Simulation summary

Q: What does HSE06@PBE give for Cs2ZrI6 (Fm-3m)?
A: The calculated bandgap energy is 3.01 eV.

Q: What does PBE give for YPb<sub>3</sub> (Pm-3m, cubic)?
A: The Fermi velocity averaged over the Fermi surface is 5.777 10⁵ m/s.

Task: estimate the PBEsol result for the (10-10) surface of Al6SbP2As3 (P31m) (6.0 Å film).
Answer: calculated lowest direct band-gap energy E<sub>dir</sub> 1.092 eV

Task: estimate the LDA result for the point defect Zn<sub>Au</sub> in CaAu<sub>2</sub>Cd (Fm-3m, cubic) (1/16 substitution).
Answer: density of states within about 0.4 eV of the Fermi energy 0.376 states/eV per atom

Q: What does HSE06 give for a (001)-oriented surface of monoclinic hafnium dioxide (film 7.8 angstroms in thickness)?
A: The calculated bandgap energy is 5.85 eV.
Measurements on bulk HfO2 (P21/c) find a band gap of 5.9 eV.

Q: What does PBEsol give for SrCaTi<sub>2</sub>O<sub>6</sub> (I-42m, tetragonal)?
A: The calculated density is 4.634 g/cc, the mean nearest-neighbour distance is 2.059 Å, the a is 5.413 Å, the cell length c is 7.814 Å, the average distance between Sr and its 12 nearest neighbours is 2.737 Å and the average distance between Ca and its 12 nearest neighbours is 2.730 Å.

Task: estimate the PET-MAD-S 1.6 (machine-learned potential) result for LiNbO3-type lithium metatantalate.
Answer: volume 10.5 Å3/atom
In experiments on LiTaO3 (R3c), the volume is 10.56 Å³/atom (diffraction).

Q: What does PET-OMAD-S (machine-learned potential) give for CdHgTe2 (P-4m2)?
A: The G<sub>Hill</sub> is 11.15 GPa, the E<sub>VRH</sub> is 30.54 GPa, the E<sub>mix</sub> (ref. HgTe and CdTe, both F-43m) is 3.392 meV per atom, the ν<sub>H</sub> is 0.370, the longitudinal sound speed in the polycrystalline material is 2.809 km s⁻¹ and the polycrystalline shear wave velocity is 1.276 km s⁻¹.

Task: estimate the HSE03 result for a (11-20)-oriented surface of Al<sub>5</sub>PAs<sub>4</sub> (R3m, rhombohedral) (film 8.0 angstroms in thickness).
Answer: ionisation energy 5.79 eV

Task: estimate the PBEsol result for KNaInAl (I-4m2, tetragonal).
Answer: density of states within about 0.4 eV of the Fermi energy 0.206 states/eV per atom and E<sub>mix</sub> (ref. Na<sub>2</sub>InAl and K<sub>2</sub>InAl, both F-43m) 20.05 meV per atom

Q: What does r2SCAN give for a (001)-oriented surface of TaNi<sub>3</sub> (Pmmn, orthorhombic) (film 13.5 angstroms in thickness)?
A: The density of states within about 0.2 eV of the Fermi energy is 0.566 states/eV per atom.

Task: estimate the PBEsol result for a (100)-oriented surface of rammelsbergite (nickel diarsenide) (Pnnm, orthorhombic) (film 7.0 angstroms in thickness).
Answer: specific surface energy 1.48 J m-2

Q: What does PBEsol give for a (10-10) surface slab of Ta<sub>2</sub>NbN<sub>3</sub> (~9 Å thick, indexed on the ordered crystal's axes, outermost N replaced by P)?
A: The mean nearest-neighbour distance is 2.154 Å, the thickness between the outermost atoms is 9.561 Å and the shortest interatomic distance between a substituted site and the remainder of the film is 2.526 Å.

Q: What does PBE give for TaNbAsP (P3m1, trigonal)?
A: The c<sub>33</sub> is 373.2 GPa, the c<sub>44</sub> is 180.6 GPa, the ν<sub>H</sub> is 0.241, the longitudinal sound speed in the polycrystalline material is 5.921 km s⁻¹, the polycrystalline shear wave velocity is 3.460 km s⁻¹ and the Debye temperature from elastic constants is 446.1 K.

Task: estimate the PBEsol result for the point defect Pb<sub>Al</sub> (6-fold site) in Al<sub>2</sub>O<sub>3</sub> (aluminium oxide) (R3m, rhombohedral) (1/14 substitution).
Answer: substitutional energy 6.38 eV

Q: What does PBEsol give for cubic potassium trifluoromanganate?
A: The total magnetic moment per atom is 1.00 μ_B/atom.